Calculated properties

FeZn2BiO5 (P6_3/mmc) was studied in r2SCAN+U, where its volume equals 13.0 Å³/atom.

Within r2SCAN+rVV10, CoTiMoS6 (R3m) is found to have a density of 4.15 g/cm³, an energy above competing phases of 60 meV/atom, a cohesive energy of 4.76 eV/atom and a states at Fermi level of 0.08 per eV per atom.

Al2FeSi2 (C2/m) was studied in r²SCAN, where its formation energy equals -0.06 eV/atom.

Au3Mn2 (I4/mmm) was studied in r²SCAN, where its net magnetic moment equals 0.00 μB/atom.

Within r²SCAN, YGe3N5 (Pna2_1) is found to have a formation energy of -0.33 eV/atom.

Within r²SCAN, BiAlK (C2/m) is found to have a net magnetic moment of 0.00 μB/atom.

Within r2SCAN+rVV10, WTaTe5 (C2/m) (no spin) is found to have a density of 8.84 g/cm³, a cohesive energy of 4.40 eV/atom and a states at Fermi level of 0.351 per eV per atom.

Within PBEsol+DMFT at 600 K with a fixed double counting, paramagnetic, Ni20Co3B6 (Fm-3m) (double counting: fixed, bands: pbesol, kelvin: 600) is found to have a paramagnet's gap by DMFT of 0.0 eV, a paramagnet's largest lasting local moment along one axis by DMFT of 1.64 μB and a largest instantaneous local moment along one axis by DMFT of 1.90 μB.

Within r²SCAN, GaGeAs2 (Cm) is found to have a formation energy of -0.13 eV/atom.

Ru7La3 (P-1) was studied in r²SCAN (remark: the magnetic order is undecided), where its net magnetic moment equals 0.00 μB/atom.

Within r²SCAN, VMg (Pmmn) (no spin) is found to have a formation energy of 0.57 eV/atom.

Within r²SCAN, tetragonal TcSrO3 is found to have a volume of 12.4 Å³/atom.

MnLiTe2 (P-3m1) was studied in r²SCAN, where its largest atomic moment equals 4.15 μB, its magnetisation equals 0.49 T, its size of the spin polarisation at Fermi level equals 99 % and its lead of parallel spins over the best other order equals 39 meV per magnetic atom.

Ag2Se (P42/m) (no spin) was studied in HSE06, where its volume equals 26.7 Å³/atom. When Ag2Se (P212121) is measured, the volume is 19.80 Å³/atom (diffraction).

Cu3Co6Se8 (P-4m2) was studied in r²SCAN, where its density equals 5.83 g/cm³, its cohesive energy equals 3.76 eV/atom and its states at Fermi level equals 0.388 per eV per atom.

Sc2Te2Se (C2/c) was studied in r2SCAN+rVV10, where its volume equals 27.8 Å³/atom.

Within r²SCAN, anhydrous sodium sulfate-II is found to have a volume of 12.3 Å³/atom. When Na2SO4 (Cmcm) is measured, the volume is 12.57 Å³/atom (diffraction).

the Mn4SiB2 (010) surface (Cmmm) was studied in r²SCAN, where its surface energy equals 1.75 J/m2.

the MnZr4Si (332) surface (P4/mcc) was studied in r²SCAN, where its surface energy equals 1.84 J/m2.

MnZn2O3 (Cm) was studied in r2SCAN+U, where its shear modulus equals 35 GPa and its Young's modulus equals 97 GPa.

Sn2Rh2FeTi2 (P-4m2) (double counting: fixed, bands: r2scan, kelvin: 600) was studied in r2SCAN+DMFT at 600 K with a fixed double counting, where its magnetic ions' share of the states at the poorer edge of the gap by DMFT, taken as 0 if there is no gap or a wide band sets it equals 0.00 %.

NiNb2O6 (P42/mnm) was studied in r2SCAN+U, where its largest atomic moment equals 1.70 μB, its magnetisation equals 0.00 T and its lead of parallel spins over the best other order equals -4 meV per magnetic atom.

Within r²SCAN, Zn2Ba3O5 (Cmce) is found to have a formation energy of -2.35 eV/atom.

IrZn2Sb (Pmn21) was studied in r2SCAN+rVV10, where its density equals 10.67 g/cm³, its energy above competing phases equals 54 meV/atom, its cohesive energy equals 3.70 eV/atom and its states at Fermi level equals 0.22 per eV per atom.

TlCo2Lu (Pmma) (double counting: fixed, kelvin: 600) was studied in PBEsol+DMFT at 600 K with a fixed double counting, paramagnetic, where its paramagnet's gap by DMFT equals 0.0 eV, its mass enhancement by DMFT equals 2.03, its electronic heat capacity coefficient γ by DMFT, per formula unit equals 35.5 mJ/(mol K²), its paramagnet's largest lasting local moment along one axis by DMFT equals 0.78 μB and its largest instantaneous local moment along one axis by DMFT equals 1.57 μB.

FeInAsO (P4/nmm) was studied in r²SCAN, where its density equals 6.88 g/cm³, its cohesive energy equals 3.80 eV/atom and its states at Fermi level equals 0.136 per eV per atom.

Within r2SCANh, TaLaNaRbO5 (P4/nmm) is found to have a volume of 15.7 Å³/atom.

Within r²SCAN, CrSi3 (P-1) is found to have a density of 4.40 g/cm³, an energy above competing phases of 233 meV/atom, a cohesive energy of 4.34 eV/atom and a states at Fermi level of 0.05 per eV per atom.

Within r²SCAN, RuMg3O5 (C2/m) is found to have a formation energy of -2.30 eV/atom.

Within r2SCAN+rVV10, CuLa4P4O (R-3m) is found to have a density of 5.38 g/cm³, an energy above competing phases of 105 meV/atom, a cohesive energy of 5.61 eV/atom and a states at Fermi level of 0.58 per eV per atom.

Within r2SCAN+rVV10, Bi14Fe12O39 (C2) is found to have a largest atomic moment of 3.74 μB, a magnetisation of 0.00 T and a lead of parallel spins over the best other order of -270 meV per magnetic atom.

Within r²SCAN, VSr5Sb4 (P-6m2) is found to have a net magnetic moment of 0.00 μB/atom.